When the (11-20) surface of GeSi5 [P3m1] (3.9 Å film, hydrogen-capped) is calculated with PBE0@PBE, the VBM depth below vacuum is 5.9 eV.
When a Ga3PAs2(100) slab [Imm2] (3.9 Å slab) is calculated with DFT-PBEsol, the VBM depth below vacuum is 5.3 eV.
When an alpha-CuInSe2(110) slab (8.2 Å slab) is calculated with HSEsol, the VBM depth below vacuum is 5.8 eV. When CuInSe2 (I-42d) is measured, the ionisation energy is 5.65 eV (single crystal, (011) face, photoelectron spectroscopy).
When a nanosheet of CdCl2 [R-3m] (1L nanosheet) is calculated with PBE+D3(BJ), the VBM depth below vacuum is 8.0 eV.
When a Si(110) slab (H-terminated 11.5 Å slab) is calculated with revTPSS, the VBM depth below vacuum is 4.8 eV.
We ran PBE0@PBE on a sheet of Bi2Te3 [R-3m] (1 layer) and found that its VBM depth below vacuum is 6.0 eV. In the lab, Bi2Te3 (R-3m) shows an ionisation energy of 5.3 eV (photoemission threshold).
When the (100) surface of Al5P2As3 [I-4m2] (5.9 Å film) is calculated with r2SCAN+rVV10, the VBM depth below vacuum is 5.7 eV.
When an alpha-NaS(10-10) slab (17.6 Å slab) is calculated with PBE0@PBE, the VBM depth below vacuum is 4.7 eV.
We ran r2SCAN+D3(BJ)-ATM on a Li2MgZrO4(100) slab [I-4m2] (4.2 Å slab) and found that its VBM depth below vacuum is 5.5 eV.
We ran DFT-r2SCAN on the (11-20) surface of MgCdZn2S4 [P3m1] (9.8 Å film) and found that its VBM depth below vacuum is 6.3 eV.
When a MgZn3O4(010) slab [Cm] (6.6 Å slab) is calculated with HSE06@PBE, the VBM depth below vacuum is 7.4 eV.
We ran DFT-PBE on a trigonal Te(0001) slab (11.9 Å slab) and found that its VBM depth below vacuum is 5.3 eV. Experiment gives Te (P3121) an ionisation energy of 4.9 eV (photoemission threshold).
When a sheet of SnSSe (under +2.4% of biaxial strain in its plane) is calculated with DFT-HSE06 (remark: doubtful), the VBM depth below vacuum is 6.8 eV.
When a (11-20) film of Ga2NAs (about 7 Å thick (on the ordered crystal's own axes), with P for the outermost As) is calculated with rev-vdW-DF2, the VBM depth below vacuum is 5.3 eV.
We ran PBE+D3(BJ) on the (11-20) surface of Cs2O [R-3m] (6.4 Å film) and found that its VBM depth below vacuum is 2.3 eV.
When a β-Si3N4(0001) slab (5.8 Å slab) is calculated with HSE06@PBE, the VBM depth below vacuum is 7.1 eV.
When the (11-20) surface of ferroelectric LiNbO3 [R3c] (5.1 Å film) is calculated with DFT (LDA), the VBM depth below vacuum is 6.9 eV.
We ran DFT-HSE06 on a substitutional Si atom (Si_C) in a sheet of C (1/32 substitution) (remark: doubtful) and found that its VBM depth below vacuum is 4.5 eV.
We ran r2SCAN+D3(BJ) on a nanosheet of GeSSe [P3m1] (3-layer slab) (remark: doubtful: the smearing may have much effect on the result) and found that its VBM depth below vacuum is 5.6 eV.
When a rock-salt ScN(001) slab (15.8 Å slab) is calculated with LAK, the VBM depth below vacuum is 3.9 eV.
When an In2AlSb3(11-20) slab [P3m1] (9.0 Å slab) is calculated with HSEsol, the VBM depth below vacuum is 5.1 eV.
We ran DFT-r2SCAN on the (11-20) surface of Mg2SSe [R3m] (14.2 Å film) and found that its VBM depth below vacuum is 6.5 eV.
When an InGaP2(100) slab [Pmn21] (8.0 Å slab) is calculated with DFT (LDA), the VBM depth below vacuum is 5.6 eV.
We ran DFT-PBE on a Hg3SeTe2(100) slab [I-4m2] (6.8 Å slab) and found that its VBM depth below vacuum is 4.9 eV.